First-principles data

Q: What does PBE0 give for T′-neodymium cuprate in I4/mmm (remark: without LO-TO splitting)?
A: The highest phonon wavenumber at q = 0 (without LO–TO splitting) is 521 cm^-1.
In the lab, it shows a highest zone-centre phonon of 510 cm⁻¹ (single crystal, 300 K, infrared reflectance).

Q: What does r2SCAN meta-GGA give for Zr2InC MAX phase in P63/mmc?
A: The mean atomic volume is 18.4 Å³ per atom.

Task: estimate the r²SCANh result for LaNiO2 in P4/mmm.
Answer: spin contribution to the Ni magnetic moment 1.18 Bohr magnetons

Task: estimate the r2SCAN meta-GGA result for rock-salt rubidium fluoride in Fm-3m.
Answer: atomisation energy per atom 3.68 eV atom⁻¹
When it is measured, the cohesive energy is 3.55 eV per atom.

Q: What does r²SCAN+rVV10 give for europium(III) tungstate in C2/c?
A: The mean atomic volume is 13.7 Å³ per atom.
Measurements on it find a volume of 13.89 Å³/atom (diffraction).

Q: What does B3LYP give for Na2ZnGe2S6 in Cc (remark: it relaxed far from the starting structure)?
A: The theoretical minimum direct band gap is 3.54 eV.
Experiment gives it a band gap of 3.25 eV.

Q: What does DFT (PBE) give for Cr3C2 in Pnma?
A: The mean atomic volume is 8.8 Å³ per atom.
Experiment gives Cr3C2 (Pnma) a volume of 8.98 Å³/atom (diffraction).

Task: estimate the r2SCAN meta-GGA result for chalcopyrite zinc tin arsenide in I-42d.
Answer: unit-cell edge length c 11.766 angstrom
In the lab, ZnSnAs2 (I-42d) shows a = 5.851, c = 11.703 Å (experimental value quoted from earlier work).